Calculated properties

hexagonal NbB2, uniaxial [1-100] strain of +1%; r2SCAN; volume per atom 9.3 A^3/atom
Pt3Bi2 (space group P-3m1, No. 164); PBE; theoretical density 14.56 g/cm3; unit-cell edge length c 6.479 angstrom; Pt-site bond distance averaged over the first neighbor shell 2.960 angstrom
B3As3N8 (space group Pm); PBE (remark: doubtful); harmonic mean of the directional hole effective masses 1.548 m_e
B2 AlIr; SCAN (remark: doubtful: the average over energy may be far from the value at the Fermi level itself, and can even change the other way); electronic DOS in a window of about ±0.2 eV centered on the Fermi energy 0.237 states/eV per atom
NbSb2 (space group C2/m), -1.2% biaxial strain in the (010) plane; PBE (remark: doubtful); electronic DOS in a window of about ±0.2 eV centered on the Fermi energy 0.159 states/eV per atom
MgHg4S4Se (space group R3m, No. 160); PET-OMat-S (machine-learned potential); C44 14.21 GPa; Poisson's ratio (Voigt–Reuss–Hill average) 0.348; polycrystalline longitudinal sound velocity 3.308 km/s; polycrystalline shear wave velocity 1.596 km/s; Debye temperature from elastic constants 178.3 K
rock-salt LiBr (space group Fm-3m, No. 225), sheared by +3.6% between the [001] and [110] axes; PBE; calculated Eg 4.80 eV [measured: unstrained LiBr (Fm-3m): band gap = 7.6 eV]
Y2MoN2O2 (space group P-6m2, No. 187); SCAN; calculated Eg 0.00 eV
ScAlN2 (space group P4/mmm, No. 123); PBE; enthalpy of formation -1.46 eV per atom
HfW2N3 (space group P2/m, No. 10), at a pressure of 10 GPa; PBE; volume per atom 10.4 A^3/atom
ZrHfS4 (space group R-3m, No. 166); PET-OMat-S (machine-learned potential); enthalpy of formation -1.27 eV per atom
3R-GaSe, +3% biaxial strain in (0001), no Poisson relaxation; PBE+D3(BJ); avg. NN distance rNN 2.485 angstrom; min. Ga–1NN distance 2.457 angstrom; maximum first-shell bond length around gallium 2.513 angstrom
wurtzite GaN (space group P63mc), -0.75% biaxial strain in the (0001) plane; GFN1-xTB (tight binding); lowest optical-branch frequency at the BZ center (negative for an imaginary mode) 97.53 1/cm
AlBSb2 (space group R3m); MACE-MPA-0 (machine-learned potential) (remark: without LO-TO splitting); highest-frequency Γ mode without LO–TO splitting 458 1/cm
KGeI2Br (space group P4/mmm, No. 123); PBEsol; lowest optical-branch frequency at the BZ center (negative for an imaginary mode) -67.89 1/cm
Ga2InAsSb2 (space group Imm2, No. 44); r2SCAN; calculated smallest direct gap 0.269 eV
rock-salt VC (space group Fm-3m, No. 225), at a pressure of 3 GPa; PBEsol; electronic DOS in a window of about ±0.2 eV centered on the Fermi energy 0.543 states/eV per atom; average Fermi velocity 4.808 10⁵ m/s
Bi2FeAlO6 (space group P4/mmm), at 3 GPa; PET-OMat-S (machine-learned potential); volume per atom 10.9 A^3/atom
GeSi3 (space group P-4m2, No. 115); PBE; B0 81 GPa
wurtzite CdSe, +2.4% biaxial strain in (0001), no Poisson relaxation; r2SCAN; CBM effective mass 0.09 m_e [measured: unstrained CdSe (P63mc): electron mass = 0.13 m_e (mean value)]
VPtSi (space group F-43m, No. 216), fixed VCoSi cell; PBE; magnetic moment 0.26 Bohr magnetons per atom
Na2LiSbO4 (space group P-6m2, No. 187), (0001) biaxial strain, ε = -1%; MACE-MPA-0 (machine-learned potential); volume per atom 13.2 A^3/atom
CuGaSSe (space group P-6m2); PBE+D3(BJ); volume per atom 21.5 A^3/atom
HfO2 (space group P42/nmc), +3% biaxial strain in the (110) plane, other dimensions held; PBE; calculated Eg 4.56 eV [measured: unstrained HfO2 (phase not stated): band gap = 5.6 eV]